Computed values

Formula & Space group & System & Theory & Result & measured \\
\hline
WMo2Si6 & C222 & +1.6% [010] uniaxial strain, lateral dimensions fixed & PBEsol & strain energy per atom 4.304 meV per atom; uniaxial stress σ (positive in tension) 6.492 GPa & - \\
MnCo2 & P-3m1 & at 2.5 GPa & PW91 & density of states within about 0.2 eV of the Fermi energy 1.461 states/eV per atom; average electron speed at the Fermi level 3.006 10⁵ m/s & - \\
ZrCrN2 & P4/mmm & - & PBE & theoretical energy gap 0.00 eV & - \\
α-AgSbS2 & C2/c & -0.75% uniaxial strain along [001] & r²SCAN & reciprocal of the direction-averaged inverse hole effective mass 1.263 m0; strain energy per atom 0.159 meV per atom; uniaxial stress σ (positive in tension) -0.269 GPa & - \\
WTeMoO9 & P2/m & - & PBEsol & mean Te-site bond distance (CN = 6) 1.917 angstrom & - \\
GeSi3 & Cm & - & SevenNet-0 (machine-learned potential) & V/N 21.1 Å³/atom & - \\
Zr2SiGe & Pmmm & - & r²SCAN & V/N 18.9 Å³/atom & - \\
cubic perovskite BaZrO3 & - & - & GW (G0W0@LDA) & theoretical direct band gap 5.105 eV & smallest direct gap 4.89 eV (cubic perovskite, UV-visible transmittance) \\
InAl2As3 & Cm & - & PBEsol & enthalpy of formation -0.34 eV per atom & - \\
BaCd2Sb2 & P-3m1 & using the BaCd2As2 cell parameters & PBEsol & lowest zone-center optical phonon frequency (negative if imaginary) 50.01 cm^-1 & - \\
NiCu2Zn & P4/mmm & -3% uniaxial strain along [001] & r²SCAN & theoretical energy gap 0.00 eV & - \\
ZnInAl & P4mm & - & PBE & V/N 21.1 Å³/atom & - \\